Calculated properties

Compound  Space group  Case  experiment  Theory  Theoretical minimum direct band gap [eV]
zinc-blende AlP  -  biaxially strained by +2.4% in the (110) plane  unstrained AlP (cubic, F-43m): smallest direct gap 3.6 eV (4.2 K, at Γ point)  LDA  2.347
Lu2Si3O9  P63/mcm, hexagonal  -  -  PBE  4.800
In8P7As  Fmm2, orthorhombic  biaxially strained by +2% in the (001) plane  -  HSE06@PBE  0.951
BN  P63/mmc, hexagonal  biaxially strained by -1% in the (0001) plane  BN (hexagonal (h-BN), P63/mmc): smallest direct gap 6.4 eV (film, 300 K, photocurrent spectroscopy)  GW (G0W0 from PBE)  5.403
α-Si3N4  -  biaxially strained by -2% in the (0001) plane  unstrained Si3N4 (P31c): optical gap 5.6 eV (powder, diffuse reflectance edge)  HSE06  6.543
SnPtS4  P-3m1, trigonal  -  -  HSEsol  2.070
α-CsSnI3  -  uniaxial strain ε = -1.6% along [001]  -  HSE06  0.703
Sn3GeO8  C2/m  -4.5% uniaxial strain along [100], other dimensions held  -  HSE06@PBE  2.795
NbN  I41md, tetragonal  -  -  HSE06  1.138
HfGeSi4N8  I-4, tetragonal  -  -  PBE0@PBE  4.456
W2Mo2SSe7  P3m1  -2.4% biaxial strain in the (0001) plane  -  PBE0@PBE  2.479
Ga8Se7S  P3m1  at 1 GPa  -  PBE0@PBE  2.148